{"compound": "ReSi", "space_group": "P213", "method": "DFT-PBE", "computed band gap [eV]": 0.00, "measured": "band gap = 0 eV (FeSi type, a metal, no gap)"}
{"compound": "K₂TaO₃F", "space_group": "I4mm", "method": "DFT-HSE06", "computed band gap [eV]": 3.84}
{"compound": "Sr3YbLu8O16", "space_group": "Pm", "method": "DFT-HSE06", "computed band gap [eV]": 2.32}
{"compound": "NaBF₄", "space_group": "I-42m", "method": "GW (G0W0@r2SCAN)", "computed band gap [eV]": 13.81}
{"compound": "BaHfSiO₅", "space_group": "C2/c", "method": "DFT-PBE", "computed band gap [eV]": 4.23}
{"compound": "NbOI₃", "space_group": "C2", "method": "DFT-HSE06", "computed band gap [eV]": 1.53}
{"compound": "CsAg2Sc3Te6", "space_group": "C2/m", "method": "HSEsol", "computed band gap [eV]": 0.88}
{"compound": "Rb₄RaU₃O₁₂", "space_group": "Amm2", "system": "spin-unpolarized", "method": "r2SCAN+rVV10", "computed band gap [eV]": 1.52}
{"compound": "K₂NiCl₆", "space_group": "P4/mmm", "method": "DFT-HSE06", "computed band gap [eV]": 3.77}
{"compound": "half-Heusler LuAuSn", "method": "DFT-HSE06", "computed band gap [eV]": 0.14}
{"compound": "NaSn4(PO4)3", "space_group": "R3c", "method": "DD-r2SCANH with spin-orbit coupling", "computed band gap [eV]": 6.03}
{"compound": "BaSe₃", "space_group": "P-42₁m", "method": "DFT-HSE06", "computed band gap [eV]": 1.91, "measured": "band gap = 1.6 eV (powder, optical absorption edge)"}
{"compound": "U₄ZrSiSb₃", "space_group": "P-6c2", "method": "DFT-PBE", "computed band gap [eV]": 0.00}
{"compound": "half-Heusler HfRhSb", "space_group": "F-43m", "method": "DFT-PBE", "computed band gap [eV]": 1.11}
{"compound": "Be₃ScN₃", "space_group": "P6₃/mmc", "method": "DFT-HSE06", "computed band gap [eV]": 2.45}
{"compound": "ScHf3N5", "space_group": "Cm", "method": "DFT-HSE06", "computed band gap [eV]": 1.83}
{"compound": "RbNbMo₂Te₃", "space_group": "P2₁/m", "method": "DFT-HSE06", "computed band gap [eV]": 0.24}
{"compound": "NaZnP", "space_group": "P4/nmm", "method": "DD-r2SCANH with spin-orbit coupling", "computed band gap [eV]": 1.86}
{"compound": "LiCuMgS₂", "space_group": "P2/m", "method": "r2SCANh", "computed band gap [eV]": 2.97}
{"compound": "LuAuSe₂", "space_group": "P2/c", "method": "DFT-HSE06", "computed band gap [eV]": 1.86}
{"compound": "TlAlTe₂", "space_group": "I4/mcm", "method": "r2SCAN+rVV10", "computed band gap [eV]": 0.88}
{"compound": "Na₃GaTiO₅", "space_group": "Pna2₁", "method": "r2SCANh", "computed band gap [eV]": 4.73}
{"compound": "NaYS₂", "space_group": "R-3m", "method": "DFT-HSE06", "computed band gap [eV]": 3.23, "measured": "NaYS2 (R-3m): band gap = 4.01 eV (doped, band edge in photoluminescence excitation)"}
{"compound": "KN₃", "space_group": "P3₁21", "method": "an optimally tuned hybrid", "computed band gap [eV]": 8.26}